First-principles data

Calculations on orthorhombic KLiCuPO<sub>4</sub> [P2<sub>1</sub>2<sub>1</sub>2] with HSE06 yield a calculated band gap of 4.20 eV.
Calculations on FeAs2 [Pnnm] with r2SCAN+rVV10 yield a calculated band gap of 0.00 eV. In the lab, it shows a band gap of 0.2 eV (marcasite, single crystal, electrical resistivity).
With DD-RSH-CAM with spin-orbit coupling, we obtain for trigonal ZnBe<sub>3</sub>Te<sub>4</sub> [P3m1] a calculated band gap of 2.36 eV.
With HSE06, we obtain for A-type promethia (remark: 4f levels left out) a calculated band gap of 5.35 eV.
Calculations on trigonal bismuth selenide iodide [P321] with rev-vdW-DF2 yield a calculated band gap of 1.15 eV. Measurements on BiSeI (SbSI type, Pnma) find a band gap of 1.32 eV.
With HSE06, we obtain for cubic PbW<sub>2</sub>O<sub>8</sub> [P2<sub>1</sub>3] a calculated band gap of 4.07 eV.
Calculations on CoNiBeSi [F-43m] with BEEF-vdW yield a calculated band gap of 0.00 eV.
Calculations on rhombohedral ordered Ge<sub>0.5</sub>Si<sub>0.5</sub> [R-3m] with DD-RSH-CAM with spin-orbit coupling yield a calculated band gap of 0.68 eV. Experiment gives Ge0.5Si0.5 (alloy, amorphous) an optical gap of 1.43 eV (film, hydrogenated a-Si,Ge:H, about 50 at.% Ge, magnetron sputtered, Tauc plot).
Calculations on rhombohedral sodium hydrogen phosphoramidate [R-3] with HSE06 yield a calculated band gap of 6.57 eV.
With HSE06+D3, we obtain for triclinic C<sub>12</sub>As<sub>4</sub>N<sub>12</sub>BrF<sub>31</sub> [P1] a calculated band gap of 4.93 eV.
Calculations on orthorhombic chromic arsenate [Imma] with HSE06 yield a calculated band gap of 4.49 eV.
Calculations on tetragonal lithium calcium orthophosphate [I-4] with HSE06 yield a calculated band gap of 7.57 eV.
With HSE06, we obtain for monoclinic Ag<sub>2</sub>HgSiSe<sub>2</sub>S<sub>2</sub> [C2] a calculated band gap of 1.27 eV.
Calculations on AuReN2 [P-6m2] with r²SCAN yield a calculated band gap of 0.00 eV.
With r²SCAN, we obtain for orthorhombic niobium monoarsenide [Pmmn] a calculated band gap of 0.00 eV. In the lab, NbAs (I41md) shows a band gap of 0 eV (a metal, no gap).
Calculations on Zn4As2Se [I-42d] with HSE06 yield a calculated band gap of 1.82 eV.
With PBEsol, we obtain for monoclinic Rb<sub>2</sub>CuVTe<sub>2</sub>Se<sub>2</sub> [C2/c] a calculated band gap of 0.68 eV.
With HSE06, we obtain for Rb8PbBr7 [P-43m] a calculated band gap of 2.04 eV.
With TASK, we obtain for DyOF [R-3m] (remark: 4f levels left out) a calculated band gap of 6.70 eV.
With GW (G0W0@r2SCAN), we obtain for hexagonal Na<sub>2</sub>LiSb [P6<sub>3</sub>/mmc] (start: r²SCAN) a calculated band gap of 1.87 eV.
With HSE06, we obtain for ZnMoPoO6 [P21212] a calculated band gap of 4.39 eV.
Calculations on orthorhombic LaYO3 [Pnma] with HSE06 yield a calculated band gap of 6.34 eV.
Calculations on triclinic ZnTaO<sub>3</sub> [P-1] with HSE06 yield a calculated band gap of 2.68 eV.
Calculations on Li47TcO23N [Pm] with r²SCAN yield a calculated band gap of 1.04 eV.